[HSE03] hexagonal GST-147 (P-3m1, trigonal), +2.4% isotropic strain within the (0001) plane: theoretical energy gap = 0.3 eV [lab value: GeSb4Te7 (amorphous): optical gap 0.5 eV (film, optical transmission)]
[BLYP] WMo3O12 (Pm): theoretical energy gap = 1.4 eV
[rSCAN] InAuSb2 (P3m1, trigonal): theoretical energy gap = 0.0 eV
[PBEsol0] ScYAl2O6 (P-3m1, trigonal), -3% isotropic strain within the (0001) plane: theoretical energy gap = 6.4 eV
[DFT-r2SCAN] AgCu2Al3 (Fmm2, orthorhombic): theoretical energy gap = 0.0 eV
[GW (G0W0 from PBE)] AlB2PAs2 (P3m1, trigonal): theoretical energy gap = 1.4 eV
[GW (G0W0 from PBE)] 4H-SnS2 (P63mc): theoretical energy gap = 1.9 eV [lab value: band gap 2.22 eV (4-layer polytype, optical absorption)]
[DFT (LDA)] TaSnS2Se2 (C2/m), on the lattice of TaPtS2Se2: theoretical energy gap = 0.0 eV
[DFT-PBE] RuCoSi2 (P21, monoclinic), -4.5% isotropic strain within the (001) plane: theoretical energy gap = 0.0 eV
[HSE06@PBE] Ge3Si3N8 (R3, rhombohedral), uniaxially strained by +0.5% along [0001]: theoretical energy gap = 4.3 eV
[DFT-PBEsol] RbF, sheet: theoretical energy gap = 4.8 eV
[revPBE] hexagonal diamond Si (P63/mmc): theoretical energy gap = 0.5 eV [lab value: optical gap 1.2 eV (4H, single crystal)]